Computed values

## C2H5N3O3 [Cc, no. 9]
r²SCAN+rVV10 results
calculated Eg: 3.44 eV

## Ba2HgAs2 [Cmc21], -0.8% biaxial strain in the (001) plane
LDA results
calculated Eg: 0.00 eV

## Rh2Ir3Pt3 [C222, no. 21]
HSE06 results
calculated Eg: 0.00 eV

## Pd6SbTe2 [I4mm, no. 107], (001) plane strained biaxially by -0.5%
HSE06 results
calculated Eg: 0.00 eV

## Pb3Ge12Si [R3m]
r2SCAN results
calculated Eg: 0.00 eV

## Ca2ScNbO6 [Fm-3m]
LDA results
calculated Eg: 2.78 eV

## C6H10O3 [P32], at 2 GPa
GW (G0W0@HSE06) results
calculated Eg: 8.45 eV

## Ti2InGe [P4/mmm, no. 123]
PBEsol+DMFT results
calculated Eg: 0.00 eV

## ErOH [F-43m, no. 216]
PBEsol+U+SOC results
calculated Eg: 2.87 eV

## C4Te6 [P2_1/c, no. 14]
rev-vdW-DF2 results
calculated Eg: 0.47 eV

## BaAl2TiO6 [P4/mmm, no. 123]
r2SCAN results
calculated Eg: 0.60 eV

## ScPb2NbO6 [Amm2, no. 38]
r2SCAN results
calculated Eg: 3.15 eV
experiment: ScPb2NbO6 (alloy, Pm-3m): band gap = 3.2 eV (optical absorption edge)